## GdSCl [P2$_{1}$/c]
hybrid DFT (HSE06) results
calculated smallest direct band-gap energy E$_{g}$,dir: 3.77 eV

## Ba$_{2}$GeSe$_{5}$ [P2$_{1}$/c]
hybrid DFT (HSE06) results
calculated smallest direct band-gap energy E$_{g}$,dir: 2.08 eV
calculated fundamental gap including spin–orbit effects: 2.04 eV

## W$_{3}$MoTe$_{4}$Se$_{4}$ [P-6m2]
hybrid DFT (HSE06) results
calculated smallest direct band-gap energy E$_{g}$,dir: 0.64 eV
calculated fundamental gap including spin–orbit effects: 0.31 eV
calculated min. direct gap (incl. SOC): 0.31 eV

## Na$_{8}$SnSb$_{4}$ [Fd-3m]
r²SCAN+rVV10 results
calculated smallest direct band-gap energy E$_{g}$,dir: 0.48 eV
calculated fundamental gap including spin–orbit effects: 0.32 eV

## BiRhGeO$_{6}$ [P-31c]
hybrid DFT (HSE06) results
calculated smallest direct band-gap energy E$_{g}$,dir: 0.57 eV

## NaTlRuBr$_{6}$ [C2]
hybrid DFT (HSE06) results
calculated smallest direct band-gap energy E$_{g}$,dir: 1.26 eV

## Li$_{3}$PS$_{4}$ [Pmn2$_{1}$]
GW (G0W0 from r²SCAN) results
calculated smallest direct band-gap energy E$_{g}$,dir: 4.96 eV
Z(VBM): 0.78
Z$_{CBM}$: 0.81

## Cs2Ni2PaS4 [C2/m]
hybrid DFT (HSE06) results
calculated smallest direct band-gap energy E$_{g}$,dir: 0.90 eV
calculated fundamental gap including spin–orbit effects: 0.88 eV

## Na$_{3}$Pm$_{3}$HfS$_{8}$ [R-3m]
r²SCAN+rVV10 results
remark: 4f levels left out
calculated smallest direct band-gap energy E$_{g}$,dir: 2.16 eV
calculated fundamental gap including spin–orbit effects: 2.11 eV
calculated min. direct gap (incl. SOC): 2.11 eV

## La$_{2}$ThPN$_{5}$ [I4/mcm]
hybrid DFT (HSE06) results
calculated smallest direct band-gap energy E$_{g}$,dir: 2.24 eV
calculated fundamental gap including spin–orbit effects: 2.06 eV
calculated min. direct gap (incl. SOC): 2.18 eV

## RbK2AgF4 [Cmcm]
hybrid DFT (HSE06) results
calculated smallest direct band-gap energy E$_{g}$,dir: 4.57 eV
calculated fundamental gap including spin–orbit effects: 4.49 eV

## AcAlNpO$_{6}$ [P312]
r²SCAN+U results
calculated smallest direct band-gap energy E$_{g}$,dir: 2.59 eV
calculated fundamental gap including spin–orbit effects: 2.30 eV

## InGa$_{3}$N$_{4}$ [P-43m]
hybrid DFT (HSE06) results
calculated smallest direct band-gap energy E$_{g}$,dir: 2.14 eV
calculated fundamental gap including spin–orbit effects: 2.13 eV
lab value: In0.25Ga0.75N (alloy, wurtzite, P63mc): band gap = 2.71 eV (film, spectroscopic ellipsometry)

## In$_{2}$Se$_{3}$ [C2/m]
hybrid DFT (HSE06) results
calculated smallest direct band-gap energy E$_{g}$,dir: 1.01 eV
calculated fundamental gap including spin–orbit effects: 0.91 eV
lab value: In2Se3 (phase not stated): smallest direct gap = 1.42 eV (direct), band gap = 1.3 eV (indirect, bulk)

## RaSrTa$_{2}$O$_{7}$ [Immm]
hybrid DFT (HSE06) results
calculated smallest direct band-gap energy E$_{g}$,dir: 4.18 eV
calculated fundamental gap including spin–orbit effects: 3.72 eV
calculated min. direct gap (incl. SOC): 4.16 eV

## RbSH·H$_{2}$O [Cmc2$_{1}$]
hybrid DFT (HSE06) results
calculated smallest direct band-gap energy E$_{g}$,dir: 4.87 eV
calculated fundamental gap including spin–orbit effects: 4.87 eV

## C7H8AuBrN2 [P-1]
hybrid DFT (HSE06) results
calculated smallest direct band-gap energy E$_{g}$,dir: 4.26 eV
calculated fundamental gap including spin–orbit effects: 4.03 eV
calculated min. direct gap (incl. SOC): 4.10 eV

## RbCuPu$_{2}$Se$_{4}$ [Cmcm]
r²SCAN+rVV10 results
calculated smallest direct band-gap energy E$_{g}$,dir: 0.46 eV
calculated fundamental gap including spin–orbit effects: 0.41 eV

## Rb$_{2}$CeNpS$_{4}$ [P2/m]
r²SCAN+rVV10 results
calculated smallest direct band-gap energy E$_{g}$,dir: 0.78 eV

## K$_{6}$AmO$_{6}$ [R-3]
hybrid DFT (HSE06) results
calculated smallest direct band-gap energy E$_{g}$,dir: 2.21 eV

## Na$_{2}$NiSnF$_{8}$ [Cmmm]
hybrid DFT (HSE06) results
calculated smallest direct band-gap energy E$_{g}$,dir: 5.00 eV
calculated fundamental gap including spin–orbit effects: 4.97 eV

## C$_{17}$H$_{11}$BCl$_{2}$F$_{2}$N$_{2}$O$_{2}$ [P-1]
r²SCAN+rVV10 results
calculated smallest direct band-gap energy E$_{g}$,dir: 1.75 eV

## InMoF$_{6}$ [C2/m]
hybrid DFT (HSE06) results
calculated smallest direct band-gap energy E$_{g}$,dir: 3.34 eV

## SnO(SeO$_{3}$) [Ima2]
hybrid DFT (HSE06) results
calculated smallest direct band-gap energy E$_{g}$,dir: 4.71 eV
calculated fundamental gap including spin–orbit effects: 3.74 eV
calculated min. direct gap (incl. SOC): 4.72 eV